CaLaY₂Fe in P4/mmm, No. 123
functional: DFT-r2SCAN
largest spin moment within a sphere: 1.51 μB

LaMo₂O₇F in P2/c, No. 13
functional: DFT-r2SCAN
quadrupole coupling size (Mo): 6.44 MHz
highest NQR line (Mo): 1.88 MHz
field gradient Vzz (F): 1.61 ×10²¹ V/m²
field gradient's asymmetry (F): 0.02

MgZr₅In₃ in P6₃/mcm, No. 193
functional: DFT-r2SCAN
interband ε2 (3 eV): 17
interband ε2 (5 eV): 9.4

K₂(HF)₄(HF₂)F in P2₁/c, No. 14
functional: DFT-r2SCAN
volume: 12 Å³ per atom
experiment: volume 12.23 Å³/atom (diffraction)